Calculated properties

Calculations on orthorhombic B4N3P in #44 with GFN1-xTB (tight binding) (remark: without LO-TO splitting) yield a highest-frequency Γ mode without LO–TO splitting of 1487 cm^-1.
Calculations on orthorhombic Ge5Si in #44 (uniaxial [100] strain of -3%, laterally clamped) with PET-MAD-S 1.6 (machine-learned potential) (remark: without LO-TO splitting) yield a highest-frequency Γ mode without LO–TO splitting of 403 cm^-1.
Calculations on orthorhombic KBaI3 in #62 with PET-OMat-S+D3(BJ) (machine-learned potential) (remark: without LO-TO splitting) yield a highest-frequency Γ mode without LO–TO splitting of 125 cm^-1.
In experiments on SrTiO3 (Pm-3m), the highest zone-centre phonon is 546.1 cm⁻¹ (cubic perovskite, single crystal, 300 K, FTIR reflectivity). With PBEsol, we obtain for cubic SrTiO3 in Pm-3m (remark: without LO-TO splitting) a highest-frequency Γ mode without LO–TO splitting of 534 cm^-1.
Calculations on LiScO2 in P-6m2 with PBE (remark: without LO-TO splitting) yield a highest-frequency Γ mode without LO–TO splitting of 515 cm^-1.
Calculations on trigonal TaWSSe3 in #156 with PBE+D3(BJ) (remark: without LO-TO splitting) yield a highest-frequency Γ mode without LO–TO splitting of 398 cm^-1.
Calculations on tetragonal Cd4SnSe5 in #139 with PET-OMat-S (machine-learned potential) (remark: without LO-TO splitting) yield a highest-frequency Γ mode without LO–TO splitting of 147 cm^-1.
With PET-MAD-S 1.6 (machine-learned potential), we obtain for HgIn2Se4 in I-4 (-1.5% biaxial strain in the (001) plane) (remark: without LO-TO splitting) a highest-frequency Γ mode without LO–TO splitting of 217 cm^-1.
Calculations on Ca2TiZrO6 in P4/mcc with rigid-ion Morse (force field) (remark: without LO-TO splitting) yield a highest-frequency Γ mode without LO–TO splitting of 1020 cm^-1.
As measured, unstrained FeSi (cubic B20, P213) has a highest zone-centre phonon of 454 cm⁻¹ (single crystal, 4 K, far-infrared reflectivity). Calculations on epsilon-FeSi (under uniaxial strain of +0.8% in the [001] direction) with CHGNet 0.3.0 (machine-learned potential) (remark: without LO-TO splitting) yield a highest-frequency Γ mode without LO–TO splitting of 231 cm^-1.
Calculations on a two-dimensional crystal of SnBiSbSe4 with PBEsol (remark: without LO-TO splitting) yield a highest-frequency Γ mode without LO–TO splitting of 195 cm^-1.
Calculations on Zn4SSe2Te in Pm with PBEsol (remark: without LO-TO splitting) yield a highest-frequency Γ mode without LO–TO splitting of 302 cm^-1.
Calculations on rhombohedral ordered AlAs0.5Sb0.5 in #160 (+0.75% isotropic strain within the (0001) plane) with PBE+D3(BJ) (remark: without LO-TO splitting) yield a highest-frequency Γ mode without LO–TO splitting of 359 cm^-1.
Calculations on hexagonal Sc2LuAlO6 in #187 with SevenNet-0 (machine-learned potential) (remark: without LO-TO splitting) yield a highest-frequency Γ mode without LO–TO splitting of 790 cm^-1.
Calculations on monoclinic SnGeSi4 in #8 with MACE-MPA-0 (machine-learned potential) (remark: without LO-TO splitting) yield a highest-frequency Γ mode without LO–TO splitting of 415 cm^-1.
Calculations on tetragonal Li6BiAs in #123 with LDA (remark: without LO-TO splitting) yield a highest-frequency Γ mode without LO–TO splitting of 434 cm^-1.
With PBEsol+D3(BJ), we obtain for tetragonal ordered CdTe0.5Se0.5 in #115 (-1.5% isotropic strain within the (001) plane) (remark: without LO-TO splitting) a highest-frequency Γ mode without LO–TO splitting of 192 cm^-1.
Calculations on cubic CuAg2Sn in #225 with SevenNet-l3i5 (machine-learned potential) (remark: without LO-TO splitting) yield a highest-frequency Γ mode without LO–TO splitting of 119 cm^-1.
Calculations on a sheet of SnS2 (+3% biaxial strain in its plane) with PBEsol (remark: without LO-TO splitting) yield a highest-frequency Γ mode without LO–TO splitting of 336 cm^-1.
Measurements on unstrained ThTi2O6 (brannerite (monoclinic), C2/m) find a highest zone-centre phonon of 765 cm⁻¹ (ceramic, Raman spectroscopy). With SevenNet-l3i5 (machine-learned potential), we obtain for brannerite-type ThTi2O6 (under uniaxial strain of +1% in the [001] direction) (remark: without LO-TO splitting) a highest-frequency Γ mode without LO–TO splitting of 726 cm^-1.
Calculations on orthorhombic ZrNbSi2 in #47 (under an applied pressure of 10 GPa) with PBEsol (remark: without LO-TO splitting) yield a highest-frequency Γ mode without LO–TO splitting of 420 cm^-1.
With CHGNet 0.3.0 (machine-learned potential), we obtain for hexagonal ZnIn in #187 (remark: without LO-TO splitting) a highest-frequency Γ mode without LO–TO splitting of 118 cm^-1.
With PBEsol, we obtain for cubic V3Cr in #225 (remark: without LO-TO splitting) a highest-frequency Γ mode without LO–TO splitting of 300 cm^-1.
With LDA, we obtain for hcp Ir in P63/mmc (at 15 GPa) (remark: without LO-TO splitting) a highest-frequency Γ mode without LO–TO splitting of 231 cm^-1.